{"compound": "monoclinic O4PdSm2", "space_group": "#14", "method": "DFT-r2SCAN", "bulk modulus [GPa]": 152}
{"compound": "monoclinic Mo3Na2O16Te3", "space_group": "#5", "method": "DFT-r2SCAN", "bulk modulus [GPa]": 35}
{"compound": "Ca5Si2N6", "space_group": "C2/c", "method": "DFT-r2SCAN", "bulk modulus [GPa]": 105}
{"compound": "trigonal Mg2O8P2Sr", "space_group": "#147", "method": "DFT-r2SCAN", "bulk modulus [GPa]": 81}
{"compound": "monoclinic CCuNa3O7P", "space_group": "#11", "method": "r2SCAN+U", "bulk modulus [GPa]": 69}
{"compound": "tetragonal CuInSe4Sn", "space_group": "#82", "method": "r2SCAN+rVV10", "bulk modulus [GPa]": 37}
{"compound": "BaCaFe4O7", "space_group": "Pna21", "method": "r2SCAN+U", "bulk modulus [GPa]": 99}
{"compound": "orthorhombic Ag3Ga5Sr2", "space_group": "#72", "method": "DFT-r2SCAN", "bulk modulus [GPa]": 62}
{"compound": "W (wolfram)", "method": "DFT-r2SCAN", "bulk modulus [GPa]": 322, "experimental value": "bulk modulus 311 GPa (293 K)"}
{"compound": "orthorhombic Mn2Pd3", "space_group": "#63", "method": "DFT-r2SCAN", "bulk modulus [GPa]": 148}
{"compound": "tetragonal B4Co4ThY", "space_group": "#123", "method": "DFT-r2SCAN", "bulk modulus [GPa]": 166}
{"compound": "cubic CIr6Sc2", "space_group": "#225", "method": "DFT-r2SCAN", "bulk modulus [GPa]": 280}
{"compound": "rhombohedral Ca2LaPt2", "space_group": "#148", "method": "DFT-r2SCAN", "bulk modulus [GPa]": 54}
{"compound": "monoclinic Ge4Ti3Zr2", "space_group": "#14", "method": "DFT-r2SCAN", "bulk modulus [GPa]": 141}
{"compound": "orthorhombic AgRh2Zn3", "space_group": "#65", "method": "DFT-r2SCAN", "bulk modulus [GPa]": 163}
{"compound": "hexagonal CaOSc2", "space_group": "#194", "system": "no spin", "method": "DFT-r2SCAN", "bulk modulus [GPa]": 60}
{"compound": "orthorhombic AlGe6SiTi4", "space_group": "#25", "method": "DFT-r2SCAN", "bulk modulus [GPa]": 120}
{"compound": "orthorhombic DyGeNi", "space_group": "#62", "method": "DFT-r2SCAN", "bulk modulus [GPa]": 114}
{"compound": "KCuHfS3", "space_group": "Cmcm", "method": "DFT-r2SCAN", "bulk modulus [GPa]": 45}
{"compound": "hexagonal Ga3Ti5Zn", "space_group": "#193", "method": "DFT-r2SCAN", "bulk modulus [GPa]": 124}
{"compound": "Mn2Ta Laves phase", "method": "DFT-r2SCAN", "bulk modulus [GPa]": 119}
{"compound": "orthorhombic CIn2Ti4", "space_group": "#58", "method": "DFT-r2SCAN", "bulk modulus [GPa]": 112}
{"compound": "rhombohedral AgO2Tl", "space_group": "#166", "method": "DFT-r2SCAN", "bulk modulus [GPa]": 105}
{"compound": "antiperovskite Fe3SnC", "space_group": "Pm-3m", "method": "DFT-r2SCAN", "bulk modulus [GPa]": 147}
{"compound": "Ba2P2TeO9", "space_group": "P-1", "method": "r2SCAN+rVV10", "bulk modulus [GPa]": 57}
{"compound": "pyrochlore In2Mn2O7", "method": "DFT-r2SCAN", "bulk modulus [GPa]": 224, "experimental value": "bulk modulus 240 GPa (powder, high-pressure X-ray diffraction)"}
{"compound": "tetragonal As4CdGa2Sn", "space_group": "#82", "method": "DFT-r2SCAN", "bulk modulus [GPa]": 63}
{"compound": "hexagonal CCo3GeLa", "space_group": "#191", "method": "DFT-r2SCAN", "bulk modulus [GPa]": 155}
{"compound": "hexagonal MnPd5", "space_group": "#189", "method": "DFT-r2SCAN", "bulk modulus [GPa]": 168}
{"compound": "monoclinic S3Zr2", "space_group": "#12", "method": "DFT-r2SCAN", "bulk modulus [GPa]": 84}
{"compound": "boric oxide-I", "method": "DFT-r2SCAN", "bulk modulus [GPa]": 51, "experimental value": "B2O3 (Cmc21): bulk modulus 169 GPa (powder, synchrotron X-ray diffraction in a diamond anvil cell)"}
{"compound": "monoclinic KNiO4Sb", "space_group": "#8", "method": "r2SCAN+U", "bulk modulus [GPa]": 76}